Simulation summary

Compound & Space group & Case & Theory & Remark & Result & experiment \\
\hline
monoclinic Zn3Si2GeP6 & C2, monoclinic & - & LDA & - & enthalpy of formation -0.3 eV atom⁻¹ & - \\
Sr2CuO2Br & R-3m & - & PET-OMAD-S (machine-learned potential) & - & volume per atom 22 Å^3/atom & volume 22.21 Å³/atom (diffraction) \\
tetragonal Mn-Cu-Zn compound MnCuZn6 & P4/mmm, tetragonal & +2% biaxial strain in the (001) plane & r²SCAN+rVV10 & - & electronic DOS in a window of about ±0.2 eV centered on the Fermi energy 0.264 states/eV per atom; maximum local spin moment 3.659 Bohr magnetons; average in-plane stress (σ_xx + σ_yy)/2 (tensile > 0) 1.969 GPa & - \\
hexagonal lead tantalum oxide (Pb4Ta2O9) & P6_3/m, hexagonal & - & r²SCAN & without LO-TO splitting & highest-frequency Γ mode without LO–TO splitting 794 cm-1 & - \\
SrFe2S4 & I4/m & on the lattice of BaFe2S4 & TASK & - & maximum local spin moment 3.594 Bohr magnetons & - \\
hexagonal Zn-Cu compound Zn3Cu & P6_3/mmc, hexagonal & - & r²SCAN+rVV10 & - & electronic DOS in a window of about ±0.2 eV centered on the Fermi energy 0.238 states/eV per atom & - \\
tetragonal W-Ni compound WNi & P4/mmm, tetragonal & - & OFR2 & - & calculated E_gap 0.0 eV & - \\
tetragonal Ti-Hg compound Ti2Hg & I4/mmm, tetragonal & - & HSE06 & without LO-TO splitting & highest-frequency Γ mode without LO–TO splitting 280 cm-1 & - \\
rhombohedral La2SbTe & R-3m, rhombohedral & - & PBEsol & without LO-TO splitting & highest-frequency Γ mode without LO–TO splitting 152 cm-1 & - \\
monoclinic cesium potassium rubidium fluoride (CsK2Rb2F5) & C2/m, monoclinic & - & r²SCAN+SOC & - & volume per atom 22 Å^3/atom & - \\
In4P2NSb & P3m1 & - & HSE06 & - & minimum optical phonon frequency ω_min at the Γ point (imaginary modes negative) 32.23 cm-1 & - \\
rhombohedral Ti2NP & R3m, rhombohedral & - & PBEsol & - & enthalpy of formation -1.6 eV atom⁻¹ & - \\
orthorhombic Ni-Cu-In compound Ni2CuIn & Pmmm, orthorhombic & - & r²SCAN & - & electronic DOS in a window of about ±0.2 eV centered on the Fermi energy 0.438 states/eV per atom; average Fermi velocity 4.973 10⁵ m/s; Drude ħω_p (rms average over x, y and z) 5.214 eV; mean ρ_0 × λ over crystal directions 10.89 10⁻¹⁶ Ω m²; total-energy difference E − E_I4/mmm 49.81 meV/atom & - \\
rhombohedral HfSeH2 & R-3m, rhombohedral & -2% biaxial strain in the (0001) plane & rev-vdW-DF2 & - & volume per atom 12 Å^3/atom & - \\
GdOF & P4/nmm & - & r²SCAN & - & minimum optical phonon frequency ω_min at the Γ point (imaginary modes negative) 91.63 cm-1 & - \\
Sr2STe & R-3m & - & r²SCAN & - & calculated density 4.287 g/cm^3; average nearest-neighbor distance 3.142 Å; lattice constant a 4.497 Å; c lattice constant 22.22 Å; mean bond length between the Sr site and its 6 nearest neighbours 3.192 Å & - \\
rhombohedral yttrium indium telluride (YInTe2) & R-3m, rhombohedral & - & SOGGA & - & volume per atom 31 Å^3/atom & - \\
cubic Nb-Ni-Sn compound NbNiSn & F-43m, cubic & - & TM & - & electronic DOS in a window of about ±0.2 eV centered on the Fermi energy 1.142 states/eV per atom; average Fermi velocity 2.420 10⁵ m/s & - \\
trigonal barium iridium oxide (BaIr2O6) & P-31m, trigonal & - & mBEEF & - & electronic DOS in a window of about ±0.4 eV centered on the Fermi energy 0.481 states/eV per atom & - \\
Li4Mg2Cd2BiSb3 & Fmm2 & - & PBEsol & doubtful & static ε_r 19 & - \\
trigonal hafnium tantalum carbide (Hf2TaC3) & P-3m1, trigonal & - & rev-vdW-DF2 & - & volume per atom 12 Å^3/atom & - \\
tetragonal Sr-Mg-Pt-Al compound SrMgPt2Al & I-4m2, tetragonal & - & r²SCAN & - & enthalpy of formation -1.0 eV atom⁻¹ & - \\
rhombohedral sodium cadmium fluoride (Na3CdF6) & R3, rhombohedral & - & PBEsol & - & G_H 15.06 GPa; E_VRH 40.24 GPa; c11 65.17 GPa; c12 37.42 GPa; c13 29.91 GPa; c33 49.26 GPa & - \\
tetragonal aluminum rhodium nickel carbide (AlRh2NiC) & P4/mmm, tetragonal & - & SCAN+rVV10 & - & volume per atom 12 Å^3/atom & - \\